First-principles data

| Crystal | Symmetry | measured | Theory | Result |
|---|---|---|---|---|
| Rh2Co2NiPtAl6 | Imm2 | - | PBEsol | density 8.091 g/cm³; mean distance to the nearest neighbour 2.496 Å; lattice constant a 4.143 Å; mean distance from Ni to its 14 nearest neighbours 2.703 Å; mean distance from Pt to its 14 nearest neighbours 2.735 Å |
| TiRuV4W2O20 | #6 | - | r²SCAN | density 4.041 g/cm³; mean distance to the nearest neighbour 1.742 Å; lattice constant a 6.749 Å; lattice constant b 5.456 Å; lattice constant c 11.62 Å; β of the conventional cell 92.68 ° |
| ordered Mg0.75Zn0.25Te | #215 | - | PBE | density 4.055 g/cm³; mean distance to the nearest neighbour 2.744 Å; lattice constant a 6.428 Å; mean distance from Zn to its 4 nearest neighbours 2.704 Å; mean distance from Mg to its 4 nearest neighbours 2.811 Å |
| ordered YSc0.5Al0.25In0.25N2 | #6 | - | PBE | density 5.606 g/cm³; mean distance to the nearest neighbour 2.289 Å; lattice constant a 5.779 Å; lattice constant b 3.344 Å; lattice constant c 10.90 Å; β of the conventional cell 100.5 ° |
| Zr2Ti3MoN6 | #8 | - | PBEsol | density 6.819 g/cm³; mean distance to the nearest neighbour 2.113 Å; lattice constant a 13.45 Å; lattice constant b 3.055 Å; lattice constant c 6.161 Å; β of the conventional cell 103.3 ° |
| NaBaPbReO6 | #216 | - | PBEsol | density 7.806 g/cm³; mean distance to the nearest neighbour 2.123 Å; lattice constant a 8.207 Å; mean distance from Ba to its 12 nearest neighbours 2.907 Å; mean distance from Pb to its 12 nearest neighbours 2.907 Å |
| InGaAl10As12 | #38 | - | r²SCAN | density 4.022 g/cm³; mean distance to the nearest neighbour 2.460 Å; lattice constant a 12.12 Å; lattice constant b 8.084 Å; lattice constant c 11.40 Å; mean distance from Ga to its 4 nearest neighbours 2.463 Å |
| CuAu-ordered Ga2SbAs | P-4m2 | - | PBE | density 5.202 g/cm³; mean distance to the nearest neighbour 2.564 Å; mean distance from As to its 4 nearest neighbours 2.535 Å; mean distance from Sb to its 4 nearest neighbours 2.652 Å |
| ordered Sn0.25Si0.75O2 | #3 | - | r²SCAN | density 5.302 g/cm³; mean distance to the nearest neighbour 1.777 Å; lattice constant a 4.259 Å; lattice constant b 5.200 Å; lattice constant c 4.683 Å; β of the conventional cell 92.06 ° |
| L12 FeNi3 | - | a = 3.552 Å (Cu3Au (L1_2) type, ordered state) | PBE | density 8.671 g/cm³; mean distance to the nearest neighbour 2.504 Å; lattice constant a 3.541 Å; mean distance from Ni to its 12 nearest neighbours 2.504 Å; mean distance from Fe to its 12 nearest neighbours 2.504 Å |
| ordered CdAs0.5P1.5 | #5 | - | PBEsol | density 4.870 g/cm³; mean distance to the nearest neighbour 2.349 Å; lattice constant a 9.021 Å; lattice constant b 7.591 Å; lattice constant c 4.486 Å; β of the conventional cell 119.3 ° |
| ordered Al0.5Ga0.5P | #115 | - | PBE | density 3.157 g/cm³; mean distance to the nearest neighbour 2.382 Å; mean distance from Al to its 4 nearest neighbours 2.380 Å; mean distance from Ga to its 4 nearest neighbours 2.388 Å |
| TaNbMo2Ir4Si4 | Pm | - | PBEsol | density 13.02 g/cm³; mean distance to the nearest neighbour 2.440 Å; lattice constant a 6.306 Å; lattice constant b 3.798 Å; lattice constant c 7.175 Å; β of the conventional cell 90.05 ° |
| ordered Rb0.5K0.5Ba3 | #187 | - | PBEsol | density 3.129 g/cm³; mean distance to the nearest neighbour 4.365 Å; lattice constant a 8.892 Å; lattice constant c 7.353 Å; mean distance from K to its 12 nearest neighbours 4.482 Å; mean distance from Rb to its 12 nearest neighbours 4.485 Å |
| SrPbBa2Ti4O12 | I4/mmm | - | PBEsol | density 6.478 g/cm³; mean distance to the nearest neighbour 2.123 Å; lattice constant a 5.571 Å; lattice constant c 15.74 Å; mean distance from Sr to its 12 nearest neighbours 2.759 Å; mean distance from Pb to its 12 nearest neighbours 2.771 Å |
| ordered Sb2Se1.5TeS0.5 | #6 | - | PBE+D3(BJ) | density 6.094 g/cm³; mean distance to the nearest neighbour 2.814 Å; lattice constant a 7.060 Å; lattice constant b 4.083 Å; lattice constant c 9.847 Å; β of the conventional cell 103.9 ° |
| MnAs2O6 | P-31m | a = 4.796, c = 4.692 Å (neutron powder diffraction) | PBEsol | density 5.254 g/cm³; mean distance to the nearest neighbour 1.899 Å; lattice constant a 4.857 Å; lattice constant c 4.653 Å; mean distance from As to its 6 nearest neighbours 1.863 Å |
| AlIn3Sb3N | R3m | - | r²SCAN | density 5.661 g/cm³; mean distance to the nearest neighbour 2.344 Å; lattice constant a 8.555 Å; lattice constant c 10.42 Å; mean distance from In to its nearest neighbour 2.297 Å; mean distance from Al to its nearest neighbour 1.895 Å |
| LaScBiAlO6 | #146 | - | PBE | density 6.397 g/cm³; mean distance to the nearest neighbour 2.051 Å; lattice constant a 5.773 Å; lattice constant c 13.92 Å; mean distance from La to its 6 nearest neighbours 2.490 Å; mean distance from Sc to its 6 nearest neighbours 2.173 Å |
| In2AlGaO6 | R3 | - | PBEsol | density 6.587 g/cm³; mean distance to the nearest neighbour 1.958 Å; lattice constant a 5.209 Å; lattice constant c 13.59 Å; mean distance from Al to its 6 nearest neighbours 1.943 Å; mean distance from Ga to its 6 nearest neighbours 2.021 Å |
| ordered Al0.5In0.5GaO3 | #164 | - | PBE | density 5.664 g/cm³; mean distance to the nearest neighbour 1.984 Å; mean distance from In to its 6 nearest neighbours 2.189 Å; mean distance from Al to its 6 nearest neighbours 2.073 Å |
| Co3Fe2NiP4 | #25 | - | PBE | density 6.698 g/cm³; mean distance to the nearest neighbour 2.194 Å; lattice constant a 3.136 Å; lattice constant b 6.272 Å; lattice constant c 5.937 Å; mean distance from Ni to its 4 nearest neighbours 2.334 Å |
| ZrTi2C3 | #71 | - | PBE | density 5.511 g/cm³; mean distance to the nearest neighbour 2.198 Å; lattice constant a 3.162 Å; lattice constant b 4.487 Å; lattice constant c 9.473 Å; mean distance from Zr to its 6 nearest neighbours 2.275 Å |
| BaNaCuO2 | #15 | - | PBE | density 4.695 g/cm³; mean distance to the nearest neighbour 2.073 Å; lattice constant b 7.931 Å; lattice constant c 6.681 Å; mean distance from Na to its 2 nearest neighbours 2.288 Å |